Simulation summary

We ran r2SCAN+rVV10 on Pb$_{2}$CoI$_{6}$ (C2/m) (remark: doubtful) and found that its mean electron mass is 5.66 m_e.
We ran r2SCAN on Ga$_{2}$Ni$_{5}$Fe (I4/mmm) and found that its net moment is 0.5 μB/atom.
We ran PET-OMat-S (machine-learned potential) on Na$_{2}$SiSeO$_{6}$ (R3) (+2.25% (11$\bar{2}$0) biaxial strain) and found that its energy relative to the unstrained cell is 6.111 meV/atom and its mean in-plane stress, positive in tension is 3.810 GPa.
We ran PBEsol on AlInLa (P6$_{3}$/mmc) (remark: without LO-TO splitting) and found that its top optical phonon is 271 cm-1.
When MoW$_{3}$S$_{4}$Te$_{4}$ (P3m1) (-1% (0001) biaxial strain) is calculated with PET-OMAD-S+D3(BJ) (machine-learned potential), the energy relative to the unstrained cell is 2.823 meV/atom and the mean in-plane stress, positive in tension is -2.345 GPa.
When MgPbSeS (P1) is calculated with PBEsol (remark: doubtful: it relaxed to a cell whose proportions differ from the given one's by over 8%), the volume is 25 Å³/atom.
We ran MACE-MPA-0 (machine-learned potential) on Mo$_{8}$Ta (I4/mmm) ([001]–[100] shear strain: +2.25%) and found that its lowest optical phonon at the zone centre (negative if imaginary) is 125.9 cm⁻¹.
We ran r2SCAN+D3(BJ) on Ga$_{2}$InTeSe$_{2}$ (P3m1) (+2.4% (0001) biaxial strain) and found that its lattice constant a is 4.049 Å, its lattice constant c is 24.48 Å, its density is 5.160 g/cm³, its mean distance to the nearest neighbour is 2.581 Å, its shortest distance from Te to its first shell of neighbours is 2.655 Å and its longest distance from Te to its first shell of neighbours is 2.659 Å.
In experiments on unstrained InSe (P63/mmc), the highest zone-centre phonon is 227 cm⁻¹ (micro-Raman at room temperature). We ran rVV10 on β-indium monoselenide (under uniaxial strain of +1% in the [11$\bar{2}$0] direction) (remark: without LO-TO splitting) and found that its top optical phonon is 210 cm-1.
When Zn$_{2}$Ca$_{7}$SrBa$_{2}$ (I4mm) is calculated with PBEsol, the bulk modulus is 18 GPa.
When TiZrGe (P$\bar{6}$2m) is calculated with PBEsol (remark: without LO-TO splitting), the top optical phonon is 309 cm-1.
We ran AM05 on TiMo5 (P-3m1) (remark: doubtful) and found that its density of states within about 0.2 eV of the Fermi level is 0.499 states/eV per atom.
We ran HSE06 on CsRbH2S2 (Pm) (+1.5% biaxial strain in the (100) plane) and found that its volume is 30 Å³/atom.
Experiment gives unstrained ZnO (P63mc) a band gap of 3.2 eV (300 K). We ran DD-r2SCANH on zinc oxide (I4cm) (-3% (110) biaxial strain) and found that its calculated band gap is 3.4 eV.
We ran r2SCAN+D3(BJ) on TiSn$_{4}$S$_{4}$Se$_{6}$ (P3m1) (+2.25% (0001) biaxial strain) and found that its volume is 25 Å³/atom.
We ran r2SCAN on TaBa$_{2}$RbO$_{5}$ (Immm) (-0.8% (010) biaxial strain) and found that its volume is 18 Å³/atom.
We ran r2SCAN on BeHgMgS$_{3}$ (Imm2) and found that its lowest optical phonon at the zone centre (negative if imaginary) is 34.81 cm⁻¹.
We ran HSE06 on CoCdOS (P4/nmm) (remark: doubtful: the run may have ended in a false, metastable or unconverged electronic or spin state; without LO-TO splitting) and found that its top optical phonon is 489 cm-1.
Experiment gives TeO2 (P41212) a refractive index of 2.35. When α-TeO2 (P41212) is calculated with HSE06+BSE, the binding energy of the lowest direct exciton is 0.418 eV and the refractive index at 589 nm with excitons is 2.521.
We ran LDA on Ca$_{2}$NaKCl$_{2}$Br$_{4}$ (Amm2) and found that its mean electron mass is 0.35 m_e.
We ran PBEsol on Mo$_{3}$Ta (Fm$\bar{3}$m) and found that its phonon-limited resistivity at 300 K is 6 μΩ cm.
When Al$_{4}$MoTi (Amm2) is calculated with HSE06, the volume is 15 Å³/atom.
We ran r2SCAN on ZrNiAuAl (P-6m2) and found that its lattice constant a is 4.254 Å, its lattice constant c is 8.388 Å, its density is 9.445 g/cm³ and its mean distance to the nearest neighbour is 2.606 Å.
We ran PET-OMat-S (machine-learned potential) on Mo$_{2}$PbBaO$_{8}$ (I$\bar{4}$) and found that its highest zone-centre vibration of the computed cell is 814.5 cm⁻¹ and its energy of mixing from PbMoO4 and BaMoO4 in the I41/a structure is 6.318 meV/atom.
We ran PBEsol on B$_{2}$Ga$_{4}$As$_{3}$Sb$_{3}$ (P3m1) and found that its calculated band gap is 0.0 eV.
When Al$_{3}$InSbAs$_{3}$ (P3m1) is calculated with PET-OMat-S (machine-learned potential) (remark: without LO-TO splitting), the top optical phonon is 357 cm-1.
We ran HSE06 on Tl$_{2}$Mg$_{6}$N (Fm$\bar{3}$m) (remark: without LO-TO splitting) and found that its top optical phonon is 431 cm-1.
When HfSiC2 (P63mc) is calculated with PBEsol, the mean electron mass is 0.31 m_e.
When Sn$_{2}$GaZnBa (I$\bar{4}$m2) is calculated with PET-MAD-S 1.6 (machine-learned potential), the volume is 27 Å³/atom.
We ran r2SCAN on MgZnSe2 (P-4m2) and found that its volume is 24 Å³/atom.
We ran PBEsol on Pd$_{3}$Ir (I4/mmm) and found that its phonon-limited resistivity at 300 K is 14 μΩ cm.
When Ca2Cu2Sn (Cmmm) is calculated with HSE06, the volume is 23 Å³/atom.